Simulation summary

DFT-PBEsol run on AlGaP2 [Pmn21], (001) biaxial strain, ε = +1.5% finished: longest distance from Al to its first shell of neighbours = 2.380 Å, strain normal to the (001) plane = -1.474 %
DFT-PBE run on Fe4SrZr [F-43m], 12 GPa (remark: doubtful) finished: density of states at the Fermi level = 1.199 states/eV per atom, spin polarisation near the Fermi level = -14.04 %
HSE06@PBE run on Bi2CdSb2Te7 [P3m1] finished: calculated smallest direct gap = 0.444 eV
PET-OMAD-S (machine-learned potential) run on As2Li2Mg3Se [P4/mmm] finished: shear modulus (Hill average) = 24.66 GPa, Young's modulus (Hill average) = 63.88 GPa, elastic constant C11 = 86.19 GPa, elastic constant C12 = 51.94 GPa, elastic constant C13 = 27.67 GPa, elastic constant C33 = 84.89 GPa
DFT (LDA) run on AlN2Zr [P-3m1] finished: density of states within about 0.2 eV of the Fermi level = 0.240 states/eV per atom, mean Fermi velocity = 7.071 10⁵ m/s
HSE06@PBE run on Cs2FI [R-3m] finished: calculated band gap = 4.50 eV
SCAN run on MnSi2Sr [I4/mmm], 2 GPa finished: net magnetic moment = 0.63 μB per atom
GW (G0W0 from PBEsol) run on wurtzite LiF [P63mc] finished: calculated smallest direct gap = 12.01 eV [expt.: LiF (Fm-3m): optical gap 12.6 eV (lowest exciton)]
MACE-MPA-0 (machine-learned potential) run on CSi3 [P-4m2] (remark: doubtful: it relaxed to a cell whose proportions differ from the given one's by over 8%) finished: elastic constant C44 = 60.23 GPa
MACE-MPA-0 (machine-learned potential) run on iron monoantimonide (FeSb) [P63/mmc] finished: lowest optical phonon at the zone centre (negative if imaginary) = 103.1 cm⁻¹
revTPSS run on AsGaInSb [R3m], uniaxial [0001] strain of +1.5% finished: volume = 29.0 Å³ per atom
SevenNet-l3i5 (machine-learned potential) run on BaIP [Cc], (100) biaxial strain, ε = -1.2% finished: energy relative to the unstrained cell = 0.875 meV/atom, mean in-plane stress, positive in tension = -0.318 GPa
DFT-PBEsol run on GeSi5 [P2/m], 1 GPa (remark: without LO-TO splitting) finished: highest zone-center phonon frequency = 508 cm⁻¹
DFT (LDA) run on Ag2ClI [P3m1] finished: hole mass (harmonic mean over directions) = 0.434 m_e
HSE06@PBE run on BrCl2Cs3IK [P4/mmm], under +4.5% shear between [001] and [100] finished: calculated smallest direct gap = 5.115 eV
DFT-PBE run on γ-silicon nitride, (001) biaxial strain, ε = -1% finished: static dielectric constant = 12.5 [expt.: unstrained Si3N4 (amorphous): static permittivity 7 (low-frequency)]